First-principles data

At the LDA level, Ir2NiW3 (space group P4/mmm, tetragonal) shows a volume per atom of 14 Å³/atom. At the LDA level, AuFePt6 (space group P4/mmm, tetragonal) shows a volume per atom of 15 Å³/atom. At the PET-OMAD-S (machine-learned potential) level, Sb2Zn3 (space group C2/m, monoclinic) shows a volume per atom of 24 Å³/atom. At the r2SCAN+D3(BJ) level, C9H3I2NO2S (space group C2/c, monoclinic) shows a volume per atom of 15 Å³/atom. According to r2SCAN, MoO6Sr3 (space group P2_1/c, monoclinic) (under 8 GPa pressure) has a volume per atom of 14 Å³/atom. At the r2SCAN-L level, Cu2In (space group C2/m) shows a volume per atom of 15 Å³/atom. According to MACE-MPA-0 (machine-learned potential), ordered Ba0.5Sr0.5TiO3 (space group Imm2, orthorhombic) has a volume per atom of 13 Å³/atom. According to PBEsol, Cd2O4Si (space group I4/mmm, tetragonal) has a volume per atom of 10 Å³/atom. At the HSE06+D3 level, C6H11NO5 (space group P1, triclinic) (under 1 GPa pressure) shows a volume per atom of 8 Å³/atom. As measured, C6H11NO5 (P1) at ambient pressure has a volume of 8.15 Å³/atom (150 K, diffraction). According to MS0, Ge2Pt2Ru5Si2 (space group P3m1, trigonal) (under 20 GPa pressure) has a volume per atom of 13 Å³/atom. At the PBEsol level, BeF6GeKNa (space group R3, rhombohedral) shows a volume per atom of 16 Å³/atom. According to MACE-MPA-0 (machine-learned potential), NaAs3O4I2 (space group Amm2) (at 8 GPa) has a volume per atom of 16 Å³/atom.